Simulation summary

[r2SCAN] ordered Sn0.5Ge0.5Te1.5Se0.5, 2D form: calculated band gap = 0.00 eV
[vdW-DF] MoTiS4 (space group P-1, no. 2): calculated band gap = 0.00 eV
[PBE+D3(BJ)] β-InSe, 2D form, 3 ML: electron affinity = 4.68 eV [experiment: InSe (layered, R3m): electron affinity = 4.45 eV (few layers)]
[PBEsol] VFeSb (space group F-43m), (110) surface, 8.1 Å film (remark: doubtful): calculated band gap = 0.00 eV
[PBEsol] Al2YLaO6 (space group I-42m, no. 121): calculated band gap = 3.60 eV
[LDA] Cu15Al4 (space group P4/mmm), Zn substituting for Al (site 2 of 2), 25% Zn: density of states within about 0.4 eV of the Fermi level = 0.292 states/eV per atom
[GLLB-SC] SnSSe (space group P2/m, no. 10): calculated band gap = 1.44 eV [experiment: SnSSe (alloy, P-3m1): band gap = 1.59 eV (nanostructure, diffuse reflectance)]
[LDA] α-cristobalite-like CO2 (space group P41212), (100) surface, 6.1 Å film: calculated band gap = 4.79 eV